First-principles data

crystal & symmetry & lab value & theory & volume [Å^3/atom] \\
\hline
rhombohedral Zn₅Cu₁₂Ca₂ & R3̄m, rhombohedral & - & r2SCAN meta-GGA & 14.1 \\
cubic CdMg₃S₄ & P4̄3m, cubic & - & r²SCAN+rVV10 & 23.0 \\
Er2Mg2Ru & I4/mmm & - & r2SCAN meta-GGA & 23.1 \\
cubic Hg₁₂Mg & Im3̄, cubic & - & r2SCAN meta-GGA & 24.9 \\
tetragonal MoMnSr₂O₆ & I4/mmm, tetragonal & MoMnSr2O6 (P21/c): volume = 12.81 Å³/atom (diffraction) & r2SCAN meta-GGA & 12.2 \\
AgMn(PO4)2 & P21/c & - & r²SCAN+U & 11.6 \\
tetragonal ZnCu₂O₄ & I4₁/amd, tetragonal & - & r²SCAN+U & 10.9 \\
tetragonal TiCaO₃ & - & volume = 11.76 Å³/atom (298 K, diffraction) & r2SCAN meta-GGA & 11.2 \\
trigonal InSb₂Te & P3̄m1, trigonal & - & r²SCAN+rVV10 & 34.0 \\
Zn2SnS4 & I-4 & - & r²SCANh & 22.4 \\
monoclinic Ag₃CsTe₃ & C2/m, monoclinic & - & r2SCAN meta-GGA & 32.4 \\
monoclinic Rb₂B₂Se₇ & C2/c, monoclinic & volume = 27.76 Å³/atom (diffraction) & r2SCAN meta-GGA & 28.9 \\
triclinic Cr₂Ag₅F₁₂ & P1̄, triclinic & - & r2SCAN meta-GGA & 14.1 \\
cubic SnCa₆O₈ & Fm3̄m, cubic & - & HSE06 hybrid DFT & 14.4 \\
hexagonal Zn₄KSbO₇ & P6₃mc, hexagonal & volume = 12.50 Å³/atom (293 K, diffraction) & r2SCAN meta-GGA & 12.5 \\
tetragonal CdBeGe₂Sb₄ & I4̄, tetragonal & - & r2SCAN meta-GGA & 28.4 \\
rock-salt BaTe & - & volume = 42.62 Å³/atom (diffraction) & DFT (PBEsol) & 41.8 \\
cubic Ga₃Ru₄W & Im3̄m, cubic & - & r2SCAN meta-GGA & 13.8 \\
cubic CsSbO₃ & Fd3̄m, cubic & - & r²SCAN+rVV10 & 15.8 \\
rhombohedral W₃V₃Si₂ & R32, rhombohedral & - & r2SCAN meta-GGA & 13.7 \\
monoclinic CaGeN & C2/m, monoclinic & - & r2SCAN meta-GGA & 17.2 \\
Sr2ZnIrO6 & P21/c & - & r2SCAN meta-GGA & 12.4 \\
pyrite-type PbO₂ & Pa3̄, cubic & PbO2 (P42/mnm): volume = 13.88 Å³/atom (diffraction) & r2SCAN meta-GGA & 12.9 \\
orthorhombic TcP₃ & Pnma, orthorhombic & - & r2SCAN meta-GGA & 15.4 \\